Calculated properties

compound & symmetry & case & experiment & method & remark & result \\
\hline
orthorhombic LaCo₂P & Cmmm & non-spin-polarized & - & r2SCAN & - & average DOS within approximately ±0.4 eV of the Fermi level 0.717 states/eV per atom \\
monoclinic W₂Mo₂NbCrC₆ & Cm & under biaxial strain of -1.2% in the (001) plane & - & LAK & - & calculated band gap 0.0 eV \\
tetragonal Ca₂IrNi₃P₄ & P4̄m2 & pressurized to 4 GPa & - & r2SCAN & - & average DOS within approximately ±0.2 eV of the Fermi level 0.520 states/eV per atom \\
BiNbO4 & P-1 & -1% biaxial strain in the (010) plane & unstrained BiNbO4 (P-1): volume 13.55 Å³/atom (diffraction) & r2SCAN & - & volume per atom 14 Å^3/atom \\
monoclinic Ag₃BiSe₄ & C2/m & - & - & OFR2 & - & average DOS within approximately ±0.2 eV of the Fermi level 0.391 states/eV per atom \\
monoclinic SnGe₂SSe₅ & Cm & - & - & TASK & - & calculated direct band gap 1.353 eV \\
monoclinic Sr₂IrAl₂ & C2/m & - & - & r2SCAN+D3(BJ)-ATM+SOC & - & average DOS within approximately ±0.2 eV of the Fermi level 0.600 states/eV per atom \\
tetragonal La₂Ru₃CoGa₄ & P4̄m2 & - & - & PET-OMat-S (machine-learned potential) & - & single-crystal elastic constant C44 20.46 GPa; ν_VRH 0.375; longitudinal sound velocity v_l (polycrystalline) 4.072 km s⁻¹; transverse sound velocity v_t of the polycrystalline aggregate 1.819 km s⁻¹; elastic Debye temperature θ_D 229.5 K \\
monoclinic WPt₃S₈ & C2/m & - & - & r2SCAN+rVV10 & - & volume per atom 19 Å^3/atom \\
monoclinic Hf₂S₂SeTe & Cm & pressurized to 1 GPa & - & r2SCAN+D3(BJ) & - & longest center-to-vertex distance in the Te coordination polyhedron 2.868 angstrom; relative volume change -3.242 % \\
tetragonal CsKGa₂Pb₂ & P4mm & - & - & PET-MAD-S 1.6 (machine-learned potential) & doubtful: it relaxed to a cell whose proportions differ from the given one's by over 8% & single-crystal elastic constant C44 5.80 GPa; ν_VRH 0.302; longitudinal sound velocity v_l (polycrystalline) 2.315 km s⁻¹; transverse sound velocity v_t of the polycrystalline aggregate 1.232 km s⁻¹; elastic Debye temperature θ_D 125.4 K \\
tetragonal CsHI₂ & I4/mcm & - & - & r2SCAN & - & volume per atom 43 Å^3/atom \\
tetragonal Y₂Pt₅Si₂ & P4/mmm & - & - & PET-OMat-S (machine-learned potential) & without LO-TO splitting & maximum zone-center phonon frequency (no LO-TO splitting) 444 1/cm \\
2H-TaTe₂ & - & - & TaTe2 (monoclinic, C2/m): density 9.4 g/cm³ (298 K) & r2SCAN+D3(BJ) & - & lattice parameter a 3.679 angstrom; unit-cell parameter c 14.03 angstrom; D_calc 8.811 g cm⁻³; nearest-neighbor distance averaged over all atoms 2.792 angstrom \\
orthorhombic TiHf₂TaO₈ & C222 & - & - & r2SCAN & not the ground state & largest local magnetic moment (spin contribution) 0.725 μB \\
tetragonal Al₂RuCu₂ & I4/mmm & - & - & MACE-MPA-0 (machine-learned potential) & - & bulk modulus K 155 GPa \\
RuPdP & F-43m & - & - & PET-OMat-S (machine-learned potential) & - & Voigt–Reuss–Hill shear modulus 80.03 GPa; Young's modulus (Voigt–Reuss–Hill average) 212.5 GPa; single-crystal elastic constant C11 415.2 GPa; single-crystal elastic constant C12 100.5 GPa; single-crystal elastic constant C44 49.05 GPa; ν_VRH 0.328 \\
triclinic C₁₀H₆Br₂AgI₄N₂ & P1̄ & pressurized to 3 GPa & - & MVS & doubtful: the average over energy may be far from the value at the Fermi level itself, and can even change the other way & average DOS within approximately ±0.4 eV of the Fermi level 0.116 states/eV per atom \\
cubic NaAu₃HfTe₄ & P4̄3m & - & - & HSE06 & - & calculated direct band gap 1.653 eV \\
rhombohedral MgCd₃S₂Se₂ & R3m & - & - & SevenNet-l3i5 (machine-learned potential) & - & volume per atom 27 Å^3/atom \\
MoB4 & Immm & - & - & N12 & - & average DOS within approximately ±0.2 eV of the Fermi level 0.075 states/eV per atom \\
γ-Ge₃N₄ & - & under biaxial strain of -0.8% in the (110) plane & - & r2SCAN50 & - & calculated direct band gap 6.467 eV; median ħω of optical transitions 12.68 eV \\
hexagonal RaO & P6₃mc & - & - & PBEsol & - & volume per atom 28 Å^3/atom \\
delafossite YCuO₂ & R3̄m & under biaxial strain of +2% in the (0001) plane & - & PBEsol & - & m_e* 0.65 m_0 \\